{"compound": "β-trisilicon tetranitride", "measured": "Si3N4 (amorphous): band gap 5.0 eV (stoichiometric)", "method": "PBE0@PBE", "calculated band-gap energy [eV]": 6.5}
{"compound": "MoS3SeW", "space_group": "Pm, #6", "system": "freestanding sheet, layer count 2", "method": "GLLB-SC", "remark": "doubtful", "conduction-band effective mass [m_e]": 0.48}
{"compound": "As2CaNi2", "space_group": "I4/mmm, #139", "system": "(100) surface, 4.1 Å thick film", "method": "GGA-PBE", "density of states N(E) averaged over approximately E_F ± 0.2 eV [states/eV per atom]": 0.554}
{"compound": "S4SnTi", "space_group": "P2/m, #10", "system": "freestanding sheet, layer count 1", "method": "PBE+D3(BJ)", "E_form [eV per atom]": -0.8}
{"compound": "SSeTa", "space_group": "P63mc, #186", "system": "freestanding sheet, layer count 3", "method": "PBE+D3(BJ)", "cleaving energy [J m-2]": 0.6}
{"compound": "zinc-blende CuCl", "space_group": "F-43m", "system": "(110) surface, 7.5 Å film", "method": "GGA-PBE", "γ_surf [J m-2]": 0.1}
{"compound": "zirconium orthogermanate (ZrGeO4)", "space_group": "I41/a, #88", "system": "(001) surface, 7.9 Å thick film", "method": "HSE", "electron affinity χ [eV]": 3.1}
{"compound": "ScIn2AlO6", "space_group": "R3", "system": "neutral In vacancy (site 2 of 2), 40-atom cell, from the pure elements", "method": "optB88-vdW", "remark": "doubtful: it includes the strain energy of another functional's geometry", "energy of formation [eV]": 7.9}
{"compound": "Ru5Ta2Ti3", "space_group": "P2/m, #10", "method": "MACE-MPA-0 (machine-learned potential)", "shear modulus (VRH average) [GPa]": 63.91, "Hill Young's modulus E_H [GPa]": 175.2, "frequency of the highest optical mode at Γ in the computed cell [cm-1]": 288.6, "VRH Poisson's ratio": 0.371, "longitudinal wave velocity of the polycrystalline aggregate [km/s]": 5.278, "shear sound speed (polycrystalline) [km/s]": 2.392}
{"compound": "Mg3ZnS3O", "space_group": "Amm2", "system": "neutral Mg vacancy (next to 2 O), 32-atom cell", "method": "r²SCAN", "remark": "doubtful", "total spin magnetic moment of the cell [μB]": 0.471, "maximum atom-resolved spin moment [μB]": 0.063}
{"compound": "BiSb5Se3Te6", "space_group": "Cm, #8", "system": "freestanding sheet, layer count 1", "method": "PBE+D3(BJ)", "cleaving energy [J m-2]": 0.4}
{"compound": "YMo4N5", "space_group": "P4/mmm", "system": "neutral Mo vacancy, 30-atom cell", "method": "GGA-PBEsol", "density of states N(E) averaged over approximately E_F ± 0.4 eV [states/eV per atom]": 0.537}
{"compound": "ZnTe", "system": "(10-10) film, about 7 Å thick", "method": "GGA-PBEsol", "E_vac − E_VBM [eV]": 5.2}
{"compound": "In2N5Sc3", "space_group": "I4/mmm, #139", "method": "r²SCAN", "a-axis length [Å]": 3.229, "c [Å]": 23.00, "ρ_calc [g/cm^3]": 6.019, "average nearest-neighbour interatomic distance [Å]": 2.255, "average distance from In to its 6 nearest neighbors [Å]": 2.300}
{"compound": "W3MoO12", "space_group": "P4", "system": "neutral O vacancy (site 5 of 6), 32-atom cell", "method": "GGA-PBEsol", "largest displacement magnitude among host-lattice atoms [Å]": 0.510}
{"compound": "MoSe2Te2W", "space_group": "P3m1, #156", "system": "neutral Se_Te (next to 3 Mo), pure-element reservoirs, 24-atom supercell", "method": "SCAN", "remark": "doubtful: it includes the strain energy of another functional's geometry", "energy of formation [eV]": -0.7}
{"compound": "W4MoSi10", "space_group": "Fmmm", "method": "r²SCAN", "density of states N(E) averaged over approximately E_F ± 0.4 eV [states/eV per atom]": 0.098}
{"compound": "HfRe2", "space_group": "P63/mmc, #194", "system": "neutral Hf_Re (site 2 of 2), 36-atom supercell, Re-rich conditions", "method": "r²SCAN", "energy of formation [eV]": 2.0}
{"compound": "caesium lead bromide (CsPbBr3)", "space_group": "I4/mcm, #140", "method": "GGA-PBE", "E_form [eV per atom]": -1.4}
{"compound": "InGaAlAsSb2", "space_group": "C222", "method": "r²SCAN", "average distance from Ga to its 6 nearest neighbors [Å]": 2.932}
{"compound": "beta-NaFeO2-type magnesium silicon nitride", "measured": "band gap 5.6 eV (wurtzite-type superstructure, orthorhombic, powder, X-ray absorption and emission spectroscopy)", "method": "HSEsol", "calculated largest E_g near the Fermi energy [eV]": 5.464, "calculated occupied-unoccupied gap [eV]": 5.464}
{"compound": "ytterbium(II) telluride (YbTe)", "system": "(001) thin film, thickness ≈ 12 Å, Cd substituted for the outermost Yb", "method": "HSEsol", "calculated band-gap energy [eV]": 0.0}
{"compound": "Cu2InAlO4", "space_group": "R-3m", "system": "neutral Cu vacancy, 32-atom cell, from the pure elements", "method": "GGA-PBE", "energy of formation [eV]": 1.0}
{"compound": "HfNb2S8Sn", "space_group": "P3m1, #156", "system": "neutral Va_S (site 2 of 8), 48 atoms per supercell", "method": "PBE+D3(BJ)", "average outward breathing displacement of the defect's nearest neighbours [Å]": 0.019, "largest displacement magnitude among host-lattice atoms [Å]": 0.029}